DFT results

Compound & Space group & System & Method & Remark & Result & experiment \\
\hline
HgZnPI & P3m1 & - & PBE+D3(BJ) & - & frequency of the lowest Γ-point optical mode (negative values denote imaginary frequencies) 21.92 cm⁻¹ & - \\
Pb2RbAsBr2 & P-6m2 & - & PET-OMat-S (machine-learned potential) & - & E$_{form}$ -0.88 eV/atom & - \\
HgCdSe2 & P3m1 & +4.5% shear strain between [1-100] and [0001] & DFT (PBEsol) & - & frequency of the lowest Γ-point optical mode (negative values denote imaginary frequencies) 24.07 cm⁻¹ & - \\
Cu$_2$ZnSnO$_4$ & P4mm & - & PBE+D3(BJ) & - & density of electronic states g(E) within roughly 0.2 eV on either side of the Fermi level 0.303 states/eV per atom & - \\
Hf$_3$TiO$_8$ & Cmmm & - & AM05+U & doubtful & directionally averaged hole effective mass (harmonic mean) 0.669 mₑ & - \\
Eu$_2$Mn$_{12}$P$_7$ & P$\bar{6}$ & - & PBE+U & - & calculated k-mesh bandgap (can be wider than the actual bandgap, values under 0.1 eV given as 0) 0.00 eV & - \\
PbTaCSn & P3m1 & - & DFT (PBEsol) & doubtful & average band velocity magnitude at E$_F$ 4.406 10⁵ m/s & - \\
KLuAg$_8$Sb$_4$ & C2/m & at 6 gigapascals & DFT (PBE) & - & longest K bond length in the first coordination shell 3.777 Å; volumetric strain -8.892 % & - \\
wurtzite CdSe & P63mc & +3% uniaxial strain along [11-20], other dimensions held & DFT (PBE) & - & E$_{strained}$ − E$_{unstrained}$ 5.361 meV/atom; σ (uniaxial, tension positive) 1.858 GPa & - \\
BaCl2 & Fm-3m & on the lattice of SrCl2 & DFT (PBE) & - & Poisson's ratio (Voigt–Reuss–Hill average) 0.385; longitudinal sound speed in the polycrystalline material 4.282 km/s; polycrystalline transverse sound velocity 1.850 km/s; θ$_D$ from elastic constants 202.2 K & - \\
CdZnSSe & R3m & +1% biaxial strain parallel to (0001), zero out-of-plane strain & DFT (PBEsol) & without LO-TO splitting & highest phonon wavenumber at q = 0 (without LO–TO splitting) 269 cm⁻¹ & - \\
SnGeO$_2$ & P4/nmm & +3% isotropic strain within the (001) plane & DFT-LDA & - & E$_{strained}$ − E$_{unstrained}$ 18.00 meV/atom; ⟨σ$_∥$⟩ (tension positive) 6.078 GPa & - \\
Sn$_2$GeSi & P$\bar{4}$m2 & -0.5% isotropic strain within the (001) plane & MACE-MPA-0 (machine-learned potential) & - & E$_{strained}$ − E$_{unstrained}$ 0.326 meV/atom; ⟨σ$_∥$⟩ (tension positive) -0.372 GPa & - \\
cubic GeSe & - & - & DFT (PBEsol) & - & unit-cell edge length a 5.562 Å; mass density 5.852 g/cc; mean nearest-neighbor separation 2.781 Å & a = 5.73 Å (high-temperature cubic B1); GeSe (orthorhombic, Pnma): density = 5.52 g/cm³ \\
Pb$_3$ZrSn$_2$O$_9$ & Cmmm & - & DFT (PBEsol) & - & atomic volume 13.8 Å3/atom & - \\
Ba$_2$SnPbO$_6$ & P4/mmm & -1% isotropic strain within the (100) plane & DFT (PBEsol) & - & unit cell dimension c 8.327 Å; mass density 7.907 g/cc; mean nearest-neighbor separation 2.233 Å; smallest first-neighbour distance of barium 2.912 Å; longest Ba bond length in the first coordination shell 2.996 Å; relative change in the (100) interplanar spacing 0.569 % & - \\
GaInNAs & R3m & at 3 GPa & r2SCAN+rVV10 & - & calculated band gap 0.00 eV & - \\
HfTi2Ta3N6 & Pmm2 & +1.5% uniaxial strain along [001] & CHGNet 0.3.0 (machine-learned potential) & - & atomic volume 10.6 Å3/atom & - \\
ZnS & P3m1 & +2.4% uniaxial deformation along [1$\bar{1}$00], cell otherwise fixed & DFT (PBEsol) & - & E$_{strained}$ − E$_{unstrained}$ 3.964 meV/atom; σ (uniaxial, tension positive) 2.975 GPa & - \\
rutile HfO2 & P42/mnm & +2% uniaxial strain along [110] & DFT (PBEsol) & - & E$_{strained}$ − E$_{unstrained}$ 6.006 meV/atom; σ (uniaxial, tension positive) 7.566 GPa & - \\
Sn$_2$TiS$_3$Se$_3$ & P3m1 & - & MACE-MPA-0+D3(BJ) (machine-learned potential) & - & atomic volume 22.5 Å3/atom & - \\
Hf$_3$N$_2$ & R3m & - & DFT (PBEsol) & - & density of electronic states g(E) within roughly 0.2 eV on either side of the Fermi level 0.589 states/eV per atom & - \\
W$_3$MoTeSe$_7$ & Pm & -1.5% isotropic strain within the (001) plane & PBE+D3(BJ) & - & atomic volume 20.6 Å3/atom & - \\
In3GaTe4 & I-42m & - & DFT (r2SCAN) & doubtful: it includes the strain energy of another functional's geometry & E$_{form}$ -0.35 eV/atom & - \\
L12 Ni3Pt & Pm-3m & - & DFT (PBE) & - & mass density 12.63 g/cc; mean nearest-neighbor separation 2.584 Å; unit-cell edge length a 3.654 Å; Ni-site bond length averaged over the 12 nearest neighbours 2.584 Å & a = 3.646 Å (295 K) \\
anatase TiO$_2$ & I4$_1$/amd & -1.2% isotropic strain within the (001) plane & DFT (PBE) & - & effective mass of electrons 0.61 mₑ & unstrained TiO2 (anatase, I41/amd): electron mass = 1 m_e (smallest effective mass, slightly oxygen-deficient) \\
NaI & Fm-3m & +2.4% biaxial strain in the (110) plane & HSE06@PBE & - & calculated band gap 4.46 eV & unstrained NaI (rock salt, Fm-3m): band gap = 5.9 eV (mostly low-temperature values) \\
PdCuSn$_8$ & C222 & - & PET-OMat-S (machine-learned potential) & - & bulk modulus K 47 GPa & - \\
LT-TiPtGe & - & +0.5% isotropic strain within the (111) plane & DFT (r2SCAN) & without LO-TO splitting & highest phonon wavenumber at q = 0 (without LO–TO splitting) 247 cm⁻¹ & - \\
Fe$_5$Co$_2$MnNi$_2$ & P4/mmm & -1% axial strain in the [100] direction & CHGNet 0.3.0 (machine-learned potential) & - & E$_{strained}$ − E$_{unstrained}$ -0.220 meV/atom; σ (uniaxial, tension positive) 0.560 GPa & - \\
HfV$_3$O$_8$ & P$\bar{4}$m2 & - & DFT (PBE) & - & E$_{form}$ -2.45 eV/atom & - \\
IrCo$_3$Si$_4$ & R3 & - & DFT (PBE) & - & E$_{form}$ -0.59 eV/atom & - \\